Within GGA-PBEsol, tetragonal AlInSc2C in P4/mmm, No. 123 is found to have a cell volume per atom of 16.6 Å³/atom.
cubic Ni2GeO4 in Fd-3m, No. 227 (-2% biaxial strain in the (001) plane) was studied in PBEsol0, where its softest optical mode frequency at q = 0 (negative if unstable) equals 170.6 cm⁻¹.
Experimentally, As2Se3 (phase not stated) at ambient pressure has a smallest direct gap of 2.0 eV (single crystal, 300 K, optical absorption). trigonal As2Se3 in P-3m1, No. 164 (at 1 GPa) was studied in LDA+SOC, where its calculated lowest direct bandgap equals 0.396 eV.
rhombohedral WNbHfC2 in R3m, No. 160 was studied in SevenNet-0 (machine-learned potential), where its softest optical mode frequency at q = 0 (negative if unstable) equals 93.04 cm⁻¹.
When Cd0.5Zn0.5Te (alloy, F-43m) is measured, the thermal conductivity is 2.473 W/(m K) (295 K, photopyroelectric diffusivity and effusivity). rhombohedral ordered Cd0.5Zn0.5Te in R3m, No. 160 was studied in r²SCAN, where its softest optical mode frequency at q = 0 (negative if unstable) equals 25.28 cm⁻¹ and its lattice thermal conductivity κ⊥ (normal to c) at 300 K equals 4.813 W m⁻¹ K⁻¹.
Within MACE-MPA-0 (machine-learned potential), orthorhombic CoMnLa2Si6 in Amm2, No. 38 (-0.75% biaxial strain in the (001) plane) is found to have a strain energy of 1.086 meV atom⁻¹ and a mean in-plane stress σ∥ (positive = tensile) of -1.364 GPa.
Mg3Zn2O5 in I4/mmm was studied in LDA (remark: doubtful: it includes the strain energy of another functional's geometry), where its formation energy per atom equals -2.69 eV atom⁻¹.
Within HSEsol, wurtzite BeS in P6_3mc, No. 186 (at 1.5 GPa) (remark: without LO-TO splitting) is found to have a highest Γ-point phonon frequency of 636 cm⁻¹.
Within LDA, WRh2 in Cmcm is found to have a cell volume per atom of 13.8 Å³/atom.
MoV2C2 in R-3m was studied in HSE, where its calculated VBM–CBM gap equals 0.00 eV.
Within rVV10, orthorhombic V3Ta3Se4 in Amm2, No. 38 is found to have an average DOS within approximately ±0.4 eV of the Fermi level of 0.857 states/eV per atom, a Voigt–Reuss–Hill shear modulus of 36.09 GPa, a Hill-averaged Young's modulus of 92.81 GPa, a ΔE_mix vs. I4/mmm Ta3Se2 and I4/mmm V3Se2 of 19.94 meV atom⁻¹ and a Poisson's ratio (Voigt–Reuss–Hill average) of 0.286.
As measured, SnS2 (P-3m1) has a formation enthalpy of -0.578 eV/atom (298 K). Within r2SCAN+rVV10, 4H-SnS2 (remark: doubtful: it includes the strain energy of another functional's geometry) is found to have a formation energy per atom of -0.58 eV atom⁻¹.